Simulation summary

Formula, Space group, Case, Method, Remark, Highest zone-center phonon [cm-1], experimental value
HfMoPtS6, P3m1, -, rVV10, without LO-TO splitting, 335, -
cubic BAs, -, "+3% uniaxial deformation along [001], cell otherwise fixed", HISS, without LO-TO splitting, 722, "unstrained BAs (zinc blende, F-43m): highest zone-centre phonon 697.7 cm⁻¹ (single crystal, Raman spectroscopy)"
Ta3Mo, Immm, on the lattice of Zr3Mo, HSE06 hybrid DFT, without LO-TO splitting, 165, -
Cr₂MoVN₄, "P3m1, No. 156", (0001) in-plane biaxial strain of +2.4%, r2SCAN meta-GGA, without LO-TO splitting, 620, -